Computed values

Measurements on Au (Fm-3m) find a volume of 16.88 Å³/atom (293 K, diffraction). With WC, we obtain for bcc Au a volume of 17.5 Å³/atom.
With DFT-PBE, we obtain for Co6Sr3Ge4P2 [No. 71] a volume of 17.3 Å³/atom.